1. strontium sulphide (SrS), (110) thin film, thickness ~8 Å, Ca replacing the outermost Sr atoms: optB88-vdW electron affinity (EA) 2.60 eV
2. K5Cl3Br2 (Immm): PET-OMat-S (machine-learned potential) V/N 34.6 Å³/atom
3. β-cobalt, (0 0 1) slab, 13.8 Å slab: GGA-PBEsol ⟨dNN⟩ 2.434 Å, geometric slab thickness excluding atomic radii 12.09 Å, shortest interatomic distance 2.415 Å
4. boron nitride (BN), aluminum on the boron site in a sheet, substituted fraction x = 1/16: HSE06@PBE theoretical max. energy gap near EF 4.976 eV, theoretical energy gap between occupied and unoccupied states 4.976 eV
5. HfZr2N3 (#187): GGA-PBEsol cell parameter a 3.149 Å, c 16.28 Å
6. MoSeTe (#160), two-dimensional crystal, 2-layer stack: PBE+D3(BJ) (remark: doubtful) ionization energy 4.12 eV
7. bcc Fe (Im-3m), (111) surface, 8.1 Å film: PET-OMat-S (machine-learned potential) surface formation energy 2.77 J/m^2; vs lab value: Fe (α (bcc), Im-3m): mean surface energy 2.2 J/m²
8. FeTi2S4 (#12), (0 0 1) slab, 15.0 Å slab: r²SCAN+rVV10 (remark: doubtful) vacuum work function 5.07 eV
9. MgZn2O3 (#156), hydrogen on the oxygen site (next to 3 Mg and 1 Zn), substituted fraction x = 1/12: SevenNet-l3i5 (machine-learned potential) energy of substitution 4.85 eV
10. α-quartz silicon dioxide (#154), (0001) slab, 5.5 Å slab: RPBE+D3 ionization energy 8.12 eV; vs lab value: SiO2 (amorphous): ionisation energy 9.4 eV
11. CdMgSSe (#160): HSE06@PBE theoretical energy band gap 2.49 eV
12. titanium arsenide (TiAs) (#194), (11-20) slab, 3.6 Å slab: r²SCAN+rVV10 mean density of states in a window of roughly ±0.2 eV centred on EF 0.656 states/eV per atom
13. 1T-HfSe2 (P-3m1), sheet, 4 layers: r²SCAN+rVV10 ionization energy 5.79 eV
14. zirconium dioxide (ZrO2) (#68), (110) biaxial strain, ε∥ = -3.6%: revPBE theoretical max. energy gap near EF 3.828 eV, theoretical energy gap between occupied and unoccupied states 3.828 eV; vs lab value: unstrained ZrO2 (phase not stated): band gap 5.8 eV (indirect)
15. Cs2LiAgCl4 (#99): GGA-PBEsol bulk modulus B 20 GPa
16. wurtzite indium(III) phosphide, (10-10) slab, 7.3 Å slab: GGA-PBE electron affinity (EA) 4.05 eV; vs lab value: InP (zincblende, F-43m): electron affinity 4.38 eV
17. vacancy-ordered double perovskite cesium hexaiodoplatinate, (1 1 1) slab, 6.5 Å slab: GGA-PBEsol electron affinity (EA) 4.53 eV
18. ScInN2 (#156): r²SCAN+D3(BJ) electron band mass 0.22 m₀
19. Nb2GeS (#44), (0 1 0) slab, 5.2 Å slab: optB86b-vdW theoretical energy band gap 0.00 eV
20. Cd3ZnS4 (#215), neutral cadmium self-interstitial, 32-atom cell, chemical potentials of the pure elements: GGA-PBE energy of formation 2.44 eV
21. NiAl5 (#10), neutral antisite nickel on the aluminum sublattice (next to 8 Al and 4 Ni), 36-atom cell, Al-rich growth conditions: PET-OMat-S (machine-learned potential) energy of formation -0.22 eV
22. ZrS2 (P-3m1), sheet, 1 layer: r²SCAN ionization energy 6.73 eV; vs lab value: ZrS2 (P-3m1): ionisation energy 6.9 eV (single crystal, (001) face, photoemission threshold)
23. Rb2SeBr3Cl3 (#166): PBE+D3 (remark: doubtful: it includes the strain energy of another functional's geometry) E_form -1.52 eV/atom
24. Zr3NbB8 (P6/mmm): GGA-PBE elastic modulus C33 415.9 GPa, elastic modulus C44 247.4 GPa, max. Γ phonon freq. (computed cell) 775.2 cm-1, ΔH_mix relative to ZrB2 (P6/mmm) and NbB2 (P6/mmm) -0.358 meV per atom, Poisson's ratio (Hill) 0.158, polycrystalline longitudinal elastic wave velocity vl 9.332 km s⁻¹
25. hexagonal iron(II) telluride, (10-10) slab, 14.3 Å slab: LDA mean density of states in a window of roughly ±0.2 eV centred on EF 1.191 states/eV per atom, spin polarization near the Fermi level -41.17 %, largest atomic spin magnetic moment 2.411 Bohr magnetons
26. chalcopyrite magnesium silicon phosphide (#122), (1 1 0) slab, 4.1 Å slab: GGA-PBEsol electron affinity (EA) 4.34 eV
27. Mg6As2BiSb (Fmm2): SevenNet-0 (machine-learned potential) E_form -0.41 eV/atom
28. NaLaCd4P4 (#10), (1 0 0) slab, 21.0 Å slab: GGA-PBEsol electron affinity (EA) 3.47 eV
29. lead(II) selenide (PbSe) (#63), two-dimensional crystal, number of layers: 1: WC ionization energy 4.52 eV
30. Sn2Ge3Se2TeS2 (Cm): GGA-PBEsol directionally averaged hole effective mass (harmonic mean) 0.128 m₀
31. orthorhombic AIS, (1 0 0) slab, 10.5 Å slab: r²SCAN ⟨dNN⟩ 2.440 Å, geometric slab thickness excluding atomic radii 8.924 Å, shortest interatomic distance 2.388 Å
32. CaLa5 (#12): GGA-PBE shortest interatomic distance 3.653 Å